Simulation summary

Compound & Space group & System & Method & Remark & Result & experiment \\
\hline
Sb & Im-3m, #229 & - & DFT (r2SCAN) & doubtful & mean Fermi velocity 14.79 10⁵ m/s; energy relative to the Pm-3m structure 271.3 meV/atom & - \\
Cs$_{2}$SiF$_{6}$ & Fm-3m, #225 & - & HSE06@PBE & - & calculated band gap 9.08 eV & - \\
AlGaScY$_{2}$N$_{5}$ & Cm, #8 & -0.75% axial strain in the [100] direction & DFT (LDA) & - & calculated band gap 0.83 eV & - \\
RhNb$_{3}$ & Pm-3n, #223 & +3% axial strain in the [110] direction & DFT-PBE & - & density of states within about 0.2 eV of the Fermi level 0.786 states/eV per atom; energy relative to the unstrained cell 8.816 meV/atom; uniaxial stress, positive in tension 5.735 GPa & - \\
Ni$_{2}$Ti$_{2}$HfSi$_{3}$ & Pm, #6 & - & vdW-DF & - & volume 15.4 Å³ per atom & - \\
NiCoRuSi$_{6}$ & P3m1, #156 & at p = 4.5 GPa & SevenNet-0 (machine-learned potential) & - & volume 13.4 Å³ per atom & - \\
ordered CdGe$_{0.5}$Si$_{0.5}$O$_{3}$ & R3, #146 & - & DFT (r2SCAN) & doubtful & hole mass (harmonic mean over directions) 2.220 m_e & - \\
CuAg$_{2}$Co & R3m, #160 & - & PET-OMat-S (machine-learned potential) & - & volume 14.7 Å³ per atom & - \\
CdZnSe2 & Cm & - & DFT (r2SCAN) & - & volume 25.7 Å³ per atom & - \\
HgZnSSe & R3m & - & DFT-PBEsol & - & bulk modulus 60 GPa & - \\
ordered Hf$_{0.75}$Zr$_{0.25}$S$_{1.25}$Se$_{0.75}$ & Cm, #8 & under biaxial strain of +0.5% in the (100) plane & r2SCAN+D3(BJ) & - & mean electron effective mass 0.60 electron masses & - \\
Zr$_{3}$GeO$_{8}$ & Cmmm, #65 & - & rigid-ion Morse (force field) & without LO-TO splitting & highest zone-center phonon frequency 961 cm⁻¹ & - \\
rosiaite-type NiSb$_{2}$O$_{6}$ & P-31m, #162 & - & DFT-PBEsol & - & lowest optical phonon at the zone centre (negative if imaginary) 102.1 cm⁻¹ & - \\
Pb3SO6 & Cmcm & - & PBE0@PBE & - & calculated smallest direct gap 4.633 eV & - \\
Mg2Zn2SeTe3 & Pm & +1% biaxial strain in the (001) plane & DFT-PBEsol & - & lattice constant a 7.543 Å; lattice constant b 4.369 Å; lattice constant c 7.546 Å; density 4.537 g/cm³; mean distance to the nearest neighbour 2.614 Å; shortest distance from Se to its first shell of neighbours 2.533 Å & - \\
atokite (SnPd$_{3}$) & - & +1% axial strain in the [111] direction & DFT (r2SCAN) & - & energy relative to the unstrained cell 0.933 meV/atom; uniaxial stress, positive in tension 1.893 GPa & - \\
ordered CuGa$_{0.5}$Al$_{0.5}$O$_{2}$ & P-3m1, #164 & under biaxial strain of +3.6% in the (10-10) plane & DFT-PBEsol & without LO-TO splitting & highest zone-center phonon frequency 724 cm⁻¹ & - \\
LaTi2SbO6 & Cm & - & DFT-PBEsol & - & mean distance from the Sb site to its 2 nearest neighbours 2.182 Å & - \\
ordered NiSi$_{0.25}$Ge$_{0.75}$ & R3, #146 & - & DFT-PBE & - & lattice constant a 6.667 Å; lattice constant c 8.007 Å; density 7.770 g/cm³; mean distance to the nearest neighbour 2.410 Å & - \\
Ga$_{2}$NiLi & Fm-3m, #225 & - & MACE-MPA-0 (machine-learned potential) & - & lowest optical phonon at the zone centre (negative if imaginary) 151.3 cm⁻¹ & - \\
ordered W$_{0.25}$Mo$_{0.75}$N & C2/m, #12 & under biaxial strain of -2.4% in the (100) plane & DFT-PBEsol & - & calculated band gap 0.00 eV & - \\
GaP & - & constrained to the GaAs lattice & GW (G0W0 from PBE) & - & calculated band gap 1.53 eV & unstrained GaP (zincblende, F-43m): band gap = 2.25 eV (indirect) \\
W2MoSi6 & C222 & -3% biaxial strain in the (010) plane & DFT-PBE & - & energy relative to the unstrained cell 40.34 meV/atom; mean in-plane stress, positive in tension -16.51 GPa & - \\
ordered KIn$_{0.5}$Ga$_{0.5}$Se$_{2}$ & I-42m, #121 & - & mBJ & - & mean electron effective mass 0.45 electron masses & - \\
TaGaO$_{4}$ & Cmc2$_{1}$, #36 & - & DFT-PBE & - & longest distance from Ga to its first shell of neighbours 2.072 Å & - \\
HfVO4 & Cm & - & PW91 & - & calculated band gap 0.29 eV & - \\
ilmenite-type MnGeO$_{3}$ & R-3, #148 & -3.6% axial strain in the [0001] direction & SevenNet-l3i5 (machine-learned potential) & - & volume 10.7 Å³ per atom & unstrained MnGeO3 (Pbca): volume = 12.20 Å³/atom (diffraction) \\
Nb$_{2}$PbBa$_{3}$O$_{9}$ & P6$_{3}$/mmc, #194 & under biaxial strain of +1% in the (0001) plane & HSE06@PBE & - & calculated smallest direct gap 4.126 eV & - \\
breithauptite (NiSb) & P63/mmc & +1% biaxial strain in the (0001) plane & DFT-PBEsol & - & lattice constant a 3.952 Å; lattice constant c 5.033 Å; density 8.801 g/cm³; mean distance to the nearest neighbour 2.561 Å; shortest distance from Ni to its first shell of neighbours 2.516 Å; longest distance from Ni to its first shell of neighbours 2.606 Å & unstrained NiSb (NiAs type (B8), P63/mmc): a = 3.942, c = 5.155 Å (50 at.% Sb); unstrained NiSb (breithauptite, P63/mmc): density = 8.74 g/cm³ (X-ray density) \\
PbCdLi$_{2}$ & Fm-3m, #225 & - & PET-MAD-S 1.6 (machine-learned potential) & - & lowest optical phonon at the zone centre (negative if imaginary) 64.46 cm⁻¹ & - \\
Al$_{4}$NiRu & R-3m, #166 & - & PET-OMat-S (machine-learned potential) & - & lowest optical phonon at the zone centre (negative if imaginary) 94.56 cm⁻¹ & - \\
NbSiC$_{2}$ & P3m1, #156 & -2.4% axial strain in the [0001] direction & DFT (r2SCAN) & - & density of states within about 0.4 eV of the Fermi level 0.201 states/eV per atom; energy relative to the unstrained cell 8.916 meV/atom; uniaxial stress, positive in tension -9.287 GPa & - \\